DFT results

We ran DFT (PBEsol) on tetragonal FeRh2In (space group P4/mmm) and found that its incompressibility is 196 GPa. When tetragonal Sc4HfTaCo6 (space group I4/mmm) is calculated with DFT (PBEsol), the incompressibility is 139 GPa. When Cs2NaSbBr6 (space group Fm-3m) is calculated with DFT (r2SCAN), the incompressibility is 18 GPa. We ran SevenNet-0 (machine-learned potential) on Mo2CrRuN4 (space group P3m1) and found that its incompressibility is 342 GPa. When rhombohedral SrLa2NbO6 (space group R-3) is calculated with SevenNet-l3i5 (machine-learned potential), the incompressibility is 78 GPa. We ran DFT (PBEsol) on TaMnPt6 (space group P4/mmm) and found that its incompressibility is 267 GPa. When Ti5CoZn4 (space group P4/mmm) is calculated with PET-OMat-S (machine-learned potential), the incompressibility is 118 GPa. We ran MACE-MPA-0+D3(BJ) (machine-learned potential) on trigonal PbZn7O8 (space group P3m1) and found that its incompressibility is 111 GPa. When tetragonal Na4SeO5 (space group I4) is calculated with DFT (PBEsol), the incompressibility is 40 GPa. When tetragonal V4Mo3Rh (space group P4/mmm) is calculated with PET-OMat-S (machine-learned potential), the incompressibility is 214 GPa. We ran hybrid DFT (HSE06) on tetragonal TiCu2Al (space group P4/mmm) and found that its incompressibility is 125 GPa. When In4Ga2P3As3 (space group P-4m2) is calculated with PET-MAD-S 1.6 (machine-learned potential), the incompressibility is 63 GPa. When trigonal ordered Rb0.5Na2.5As (space group P3m1) is calculated with MACE-MPA-0 (machine-learned potential), the incompressibility is 15 GPa. When tetragonal MnCo4Al5 (space group P4/mmm) is calculated with PET-OMat-S (machine-learned potential), the incompressibility is 164 GPa. We ran PET-OMat-S (machine-learned potential) on tetragonal Al5PtCo2 (space group I4/mmm) and found that its incompressibility is 145 GPa. We ran DFT (PBEsol) on cubic LiMgPtSb (space group F-43m) and found that its incompressibility is 94 GPa. We ran MACE-MPA-0 (machine-learned potential) on orthorhombic CoPd2Ni3GeSi5 (space group Pmm2) and found that its incompressibility is 152 GPa. We ran SevenNet-0 (machine-learned potential) on CrIr2 (space group Cmcm) and found that its incompressibility is 296 GPa. When cubic CsVCl6 (space group F-43m) is calculated with PET-OMat-S (machine-learned potential), the incompressibility is 5 GPa. We ran SevenNet-0 (machine-learned potential) on rhombohedral Mg2Ti3GaO8 (space group R-3m) and found that its incompressibility is 154 GPa. We ran DFT (r2SCAN) on orthorhombic ordered In0.25Sc0.75N (space group Imm2) (at the lattice parameters of GaSc3N4) and found that its incompressibility is 214 GPa. When cubic calcium boride (CaB6) (space group Pm-3m) is calculated with DFT (r2SCAN), the incompressibility is 155 GPa. Measurements on it find a bulk modulus of 170 GPa (powder, synchrotron XRD in a diamond anvil cell at room temperature). We ran PET-OMAD-S (machine-learned potential) on Ag2Sn (space group Cmcm) (on the lattice of Ag2Al) and found that its incompressibility is 207 GPa. When monoclinic C7H4I2Se (space group P21/m) is calculated with r2SCAN+D3(BJ), the incompressibility is 12 GPa.